First-principles data

| Crystal | Space group | Case | measured | Functional | Remark | Result |
|---|---|---|---|---|---|---|
| Ba2MgAl2As4 | C2/m | - | - | HSE03 | - | calculated Eg (direct) 1.016 eV |
| Hf2TlN | P63/mmc | - | - | r2SCAN | - | ΔHf -1.00 eV per atom |
| Sn3As2SeS5 | P1 | -1% biaxial strain in the (010) plane | - | PBEsol | - | cell parameter a 6.476 Å; lattice parameter b 6.867 Å; c-axis lattice parameter 6.961 Å; crystallographic density Dx 4.539 g cm⁻³; mean NN distance 2.454 Å; min. As–1NN distance 2.275 Å |
| Ba4SnSiSe8 | Pm | - | - | optB86b-vdW | - | calculated E_gap 1.60 eV |
| wurtzite magnesium selenide | - | - | a = 4.145, c = 6.723 Å (hexagonal); MgSe (cubic): density = 4.2 g/cm³ | r2SCAN | - | crystallographic density Dx 3.274 g cm⁻³; mean NN distance 2.570 Å; cell parameter a 4.216 Å; c-axis lattice parameter 6.805 Å; shortest Mg–X distance (X any atom) 2.570 Å |
| Sr2LuWO6 | C2/m | +4.5% shear strain between [100] and [010] | - | AM05 | - | density of states N(E) averaged over approximately EF ± 0.2 eV 0.335 states/eV per atom |
| HfVSe4 | P2/m | - | - | r2SCAN | doubtful: it includes the strain energy of another functional's geometry | ΔHf -1.15 eV per atom |
| BaRhSi2 | R-3m | - | - | r2SCAN | - | calculated E_gap 0.00 eV |
| wurtzite cadmium monosulfide | - | -1.5% uniaxial strain along [1-100], other dimensions held | unstrained CdS (P63mc): band gap = 2.42 eV | PBEsol0 | - | calculated E_gap 2.47 eV |
| CuIn | P6/mmm | - | - | LDA | - | calculated E_gap 0.00 eV |
| TaNb3AsSb3 | Pmm2 | - | - | HISS+SOC | - | V/N 19.8 A^3/atom |
| magnesium carbodiimide | P63/mmc | -3.6% uniaxial strain along [1-100] | - | HSE06 | - | V/N 10.6 A^3/atom |
| Zr2CrMn2Fe | C2/m | - | - | r2SCAN+rVV10 | doubtful | magnetization M 0.66 Bohr magnetons per atom |
| alpha-Zn2V2O7 | C2/c | -1.5% uniaxial strain along [001], other dimensions held | - | HSE06 | - | calculated E_gap 4.22 eV |
| Co4Zn | I4/m | - | - | r2SCAN | - | cell parameter a 5.624 Å; c-axis lattice parameter 3.556 Å; crystallographic density Dx 8.889 g cm⁻³; mean NN distance 2.473 Å; min. Zn–1NN distance 2.519 Å; d_max from Zn to its first coordination shell 2.535 Å |
| CdZn2SeTe2 | I-4m2 | - | - | HSE06 | - | calculated E_gap 1.69 eV |
| Ga3AlPAs3 | Pmm2 | +3% biaxial strain in the (001) plane | - | PET-OMAD-S (machine-learned potential) | - | strain energy 11.95 meV/atom; average in-plane stress (tensile positive) 2.802 GPa |
| Ba2Zn | I4/mcm | - | - | PET-MAD-S 1.6 (machine-learned potential) | - | isotropic shear modulus μ (Hill approximation) 8.97 GPa; Hill-averaged Young's modulus 22.76 GPa; C11 30.99 GPa; C12 10.62 GPa; C13 7.83 GPa; C33 33.01 GPa |
| VPd2Pt | P4/mmm | -1.6% biaxial strain in the (100) plane | - | HSE06 | - | minimum optical phonon frequency ω_min at the Γ point (imaginary modes negative) 121.1 cm-1 |
| LuSF | P4/nmm | - | - | r2SCAN | - | low-frequency dielectric constant 16.1 |
| 1T-vanadium(IV) selenide | - | -2% uniaxial strain along [0001] | - | HSE06+D3(BJ) | without LO-TO splitting | top zone-centre optical mode 353 cm-1 |
| thorium nitride bromide | P4/nmm | -1.5% biaxial strain in the (001) plane | - | PBEsol | doubtful: it relaxed to a cell whose proportions differ from the given one's by over 8% | minimum optical phonon frequency ω_min at the Γ point (imaginary modes negative) 80.14 cm-1 |
| SrIr5 | P6/mmm | - | - | PET-OMat-S (machine-learned potential) | - | C44 59.88 GPa; ν_VRH 0.346; longitudinal sound velocity vl (polycrystalline) 4.068 km/s; transverse acoustic velocity vT in polycrystalline form 1.976 km/s; θD from elastic constants 251.3 K |
| NbSi3C4 | Cm | - | - | MACE-MPA-0 (machine-learned potential) | - | ΔHf -0.01 eV per atom |
| SrPt2Hg3 | P6/mmm | - | - | MACE-MPA-0 (machine-learned potential) | - | V/N 23.5 A^3/atom |
| Zr2CO | P4/mmm | - | - | HSE06 | - | V/N 12.3 A^3/atom |
| Sc2FeAuC | P4/mmm | at 4 GPa | - | PBEsol | - | V/N 14.5 A^3/atom |
| Cd4MgTe5 | R-3m | - | - | optB88-vdW | - | density of states N(E) averaged over approximately EF ± 0.2 eV 0.414 states/eV per atom |
| BeZnCd2Se4 | P-42m | - | - | LDA | - | effective mass of electrons 0.10 m_e |
| Ta2Ru | P4/mmm | - | - | r2SCAN+SOC | - | V/N 16.4 A^3/atom |
| TaPd | P4/mmm | - | - | r2SCAN | - | C13 156.5 GPa; C33 358.0 GPa; C44 119.6 GPa; ν_VRH 0.343; longitudinal sound velocity vl (polycrystalline) 4.701 km/s; transverse acoustic velocity vT in polycrystalline form 2.298 km/s |
| Mg3Y3CuSi2 | P-62m | - | - | PBEsol | - | C33 113.7 GPa; C44 76.05 GPa; ν_VRH 0.210; longitudinal sound velocity vl (polycrystalline) 5.966 km/s; transverse acoustic velocity vT in polycrystalline form 3.614 km/s; θD from elastic constants 433.5 K |